First-principles data

BiGe$_2$Se$_6$Tl in P1, #1 / r²SCAN+rVV10 / ρ$_{calc}$: 5.96 g/cm^3 / E$_{hull}$ (compound itself excluded from the hull): 37 meV atom⁻¹ / cohesive energy of the solid: 3.27 eV per atom
CeO$_6$Zr$_2$ in Pca2$_1$, #29 / DFT (PBEsol) / ρ$_{calc}$: 6.48 g/cm^3
As$_2$Mg$_2$Sr in P-3m1, #164 / DFT (r2SCAN) / average effective mass of the heavier carrier: 0.64 m_0
Pb2MgTeO6 in R3 / DFT (r2SCAN) / electronic part of the relative permittivity at the r²SCAN level: 5.01
TaNbRe2 in Fm-3m / DFT (r2SCAN) / r2SCAN electron-phonon resistivity at 300 K in the lowest-resistivity direction: 4.60 μΩ cm / resistivity ratio of the least conductive to the most conductive direction at the r2SCAN level: 1 / electrical resistivity due to phonon scattering at 77 K, calculated with Ziman's formula and the r2SCAN functional: 0.57 μΩ cm / phonon-limited temperature coefficient of resistivity α (r2SCAN, 300 K): 0.374 % per K / r2SCAN Drude scattering time τ at 300 K: 41.3 fs / r2SCAN plasma frequency: 5.08 eV
Heusler InPd$_2$Y / DFT (PBEsol) / bulk elastic modulus: 119 GPa
AgAu2Zn in Fm-3m / DFT (PBEsol) / calculated E$_g$: 0.00 eV
BCTi$_2$ in C2/m, #12 / DFT (r2SCAN) (remark: the magnetic order is undecided) / largest atomic magnetic moment: 0.18 μB / saturation magnetization: 0.00 T / unsigned degree of spin polarisation at E$_F$: 0.0 % / E(lowest non-FM order) − E(FM): -1.9 meV per magnetic atom
Cl$_8$I$_3$Sb in P-1, #2 / r²SCAN+rVV10 / maximum eigenvalue of the hole effective-mass tensor: 10.04 m_0 / energy separation to the next band at the valence band maximum: 0.56 eV / closest approach in energy of the next band to the lowest conduction band in the vicinity of the CBM: 0.54 eV / minimum splitting between the top two valence bands near the VBM: 0.26 eV / maximum electron or hole effective mass over all directions: 10.04 m_0 / max(m*$_{DOS}$,e, m*$_{DOS}$,h): 5.30 m_0
NaCdBr3 in R3c / r²SCAN+rVV10 / ρ$_{calc}$: 4.42 g/cm^3 / E$_{hull}$ (compound itself excluded from the hull): 40 meV atom⁻¹ / cohesive energy of the solid: 2.69 eV per atom
ScNi2Si2 in I4/mmm / DFT (r2SCAN) / ρ$_{calc}$: 5.29 g/cm^3 / E$_{hull}$ (compound itself excluded from the hull): -47 meV atom⁻¹ / cohesive energy of the solid: 5.34 eV per atom / total density of states (TDOS) at E$_F$: 0.68 per eV per atom
K3AgF4 in Pm-3m / DFT (r2SCAN) / total magnetic moment per atom: 0.00 μB per atom
Be$_6$F$_{30}$GeK$_8$Li$_6$ in P3, #143 / r²SCAN+rVV10 / total magnetic moment per atom: 0.00 μB per atom
Ba$_2$O$_6$ThTi in R-3, #148 / hybrid DFT (HSE06) / calculated E$_g$^dir: 4.62 eV
O$_6$Si$_2$Ti in C2/c, #15 / r²SCAN+rVV10 / total magnetic moment per atom: 0.00 μB per atom
Au$_2$BiHgTl$_2$ in R3m, #160 / isotropic Eliashberg theory in PBEsol / T$_c$ (isotropic Migdal–Eliashberg): 1.3 K
Li$_4$P$_2$Zn in R3m, #160 / PBEsol, Reuss's bound at 300 K / PBEsol-calculated K$_{Reuss}$ at 300 K: 48 GPa
CaO$_4$Pt$_3$ in Pm-3n, #223 / DFT (r2SCAN) / total magnetic moment per atom: 0.00 μB per atom
AsLaO$_4$ in I4$_1$/a, #88 / r²SCAN, averaged at 300 K / ⟨m$_h$*⟩: 6.43 m_0
B$_2$RhTcY in Fdd2, #43 / DFT (r2SCAN) / ρ$_{calc}$: 7.13 g/cm^3 / E$_{hull}$ (compound itself excluded from the hull): 75 meV atom⁻¹ / cohesive energy of the solid: 6.25 eV per atom / total density of states (TDOS) at E$_F$: 0.30 per eV per atom
RbLiSe in P4/nmm / DFT (r2SCAN) / optical permittivity ε$_{opt}$: 3.78
CsI$_3$Ni in P6$_3$/mmc, #194 / r²SCAN+rVV10 / V/N: 36.6 Å³ per atom [expt.: volume 36.41 Å³/atom (100 K, diffraction)]
ThIr2PtB2 in Cmmm / r²SCAN+rVV10 / ρ$_{calc}$: 16.43 g/cm^3 / E$_{hull}$ (compound itself excluded from the hull): 114 meV atom⁻¹ / cohesive energy of the solid: 7.40 eV per atom / total density of states (TDOS) at E$_F$: 0.31 per eV per atom
Br$_6$MnPt in R-3, #148 / r²SCAN+U+rVV10 / total magnetic moment per atom: 0.00 μB per atom